compound & symmetry & system & method & remark & result & experiment \\
\hline
Tl2CO3 & C2/m & +4.5% biaxial strain in the (010) plane & mBJ & - & electron effective mass 0.79 m_e & - \\
Lu3NiGa5 & P-62m & -0.5% uniaxial strain along [0001] & GGA-PBE & - & volume 18.5 Å³/atom & - \\
hafnium(IV) silicate & #65 & under uniaxial strain of +0.75% in the [001] direction & GGA-PBE & - & calculated smallest direct gap 1.860 eV & - \\
Sc2H3P3O9 & #176 & +1.5% biaxial strain parallel to (0001) & GGA-PBE & - & calculated band gap 4.60 eV & - \\
ZrSnSe4 & - & 2D sheet & r²SCAN & - & density of states within about 0.2 eV of the Fermi level 0.159 states/eV per atom & - \\
ordered In0.5Ga0.5N & #160 & - & HSEsol & - & calculated band gap 1.06 eV & In0.5Ga0.5N (alloy, wurtzite, P63mc): band gap 1.75 eV (film, 295 K, optical absorption) \\
Ti2SnMoS8 & #156 & - & PBE+D3(BJ) & - & density 4.164 g/cm³; mean distance to the nearest neighbour 2.464 Å; lattice constant a 3.338 Å; lattice constant c 23.43 Å; mean distance from the Sn site to its 6 nearest neighbours 2.538 Å & - \\
α-TiNBr & Pmmn & +1.5% biaxial strain in the (001) plane & DFT-LDA & without LO-TO splitting & highest zone-center phonon 634 cm-1 & - \\